First-principles data

| Crystal | Symmetry | System | experiment | Functional | Remark | Total magnetic moment per atom [μB per atom] |
|---|---|---|---|---|---|---|
| rhombohedral FeCo4Ni2 | R3m | -1.5% biaxial strain parallel to (0001), zero out-of-plane strain | - | PBEsol | - | 1.40 |
| orthorhombic iron(II,III) oxide | Cmcm | - | Fe3O4 (cubic, Fd-3m): saturation moment per atom = 0.571 μB | PBEsol | not the ground state | 1.32 |
| tetragonal RbMnSb | P4/nmm | lattice fixed to that of RbMnBi | - | rev-vdW-DF2+SOC | - | 0.00 |
| orthorhombic CuSnZn2O4 | Pmm2 | - | - | r2SCAN | - | 0.12 |
| cubic Rb2UBr6 | Fm-3m | - | - | rVV10+U | - | 0.22 |
| tetragonal Co3Pt | I4/mmm | - | - | BEEF-vdW | - | 1.39 |
| Ni3SbI3 | Pm | on the lattice of Zn3SbI3 | - | HSE12 | doubtful | 0.11 |
| orthorhombic Gd2B3C2 | Cmmm | - | - | r2SCAN | - | 2.06 |
| monoclinic BiCrCl6 | C2 | - | - | r2SCAN+rVV10 | - | 0.38 |
| rhombohedral Mo6Co7 | R-3m | - | - | PBEsol | - | 0.14 |
| Co5PbGe | P4/mmm | - | - | LDA | - | 0.58 |
| tetragonal Ti8Fe6IrRh | I4/mmm | - | - | PBEsol | - | 0.06 |
| tetragonal YCo2P2 | P4/nmm | - | - | r2SCAN | - | 0.15 |
| monoclinic TaTiVHfS8 | P2/m | - | - | vdW-DF2 | - | 0.15 |
| tetragonal CsRb2RhO4 | I-4m2 | ε_[001] = -3%, uniaxial | - | mBEEF | - | 0.25 |
| VSn2S3Te2Se | Cm | on the lattice of TaSn2S3Te2Se | - | MS0 | - | 0.13 |
| tetragonal Fe3Ni2 | I4/mmm | - | Fe0.6Ni0.4 (alloy, Fm-3m): saturation moment per atom = 1.78 μB (magnetisation) | PBEsol | - | 1.71 |
| orthorhombic Co5CuTi6 | Cmmm | +2% biaxial strain parallel to (100), zero out-of-plane strain | - | r2SCAN | - | 0.30 |
| trigonal IrNi3Cu2 | P-3m1 | - | - | HSEsol | - | 0.64 |
| LiMnN | Pmn21 | - | - | PBEsol | - | 0.30 |
| orthorhombic Zn2Ni12CuAg | Cmmm | -2.25% isotropic strain within the (001) plane | - | r2SCAN | - | 0.39 |
| tetragonal FeRh2In | P4/mmm | - | - | WC | - | 1.05 |
| Co6PtGe4 | P3m1 | +1.5% biaxial strain in the (0001) plane | - | LDA | - | 0.27 |
| tetragonal Co2PtPd | P4/mmm | moments aligned ferromagnetically | - | r2SCAN | - | 1.20 |
| trigonal CoCu | P3m1 | at 2 gigapascals | - | PBEsol | - | 0.77 |
| FeNi2Se4 | C2/m | spins up-up-down | - | LDA | - | 0.00 |
| orthorhombic MnFe8Pd2Ni | Pmm2 | ε_[001] = -1.2%, uniaxial | - | HSE06 | - | 2.47 |
| orthorhombic NbAlCo2 | Amm2 | - | NbAlCo2 (L2_1, Fm-3m): saturation moment per atom = 0.338 μB | LDA | - | 0.00 |
| hexagonal Ti3Cu2In3 | P-62m | +1.6% isotropic strain within the (0001) plane | - | HSE06 | - | 0.12 |
| orthorhombic CoRh | Pnma | lattice fixed to that of CoNi | - | HSEsol | doubtful: it relaxed to a cell whose proportions differ from the given one's by over 8% | 1.49 |
| triclinic V3Mn2ReCo3Pt3 | P-1 | +1.5% biaxial strain parallel to (100), zero out-of-plane strain | - | r2SCAN | doubtful | 0.61 |
| monoclinic HgMnCl6 | C2/m | - | - | SCAN+rVV10 | - | 0.38 |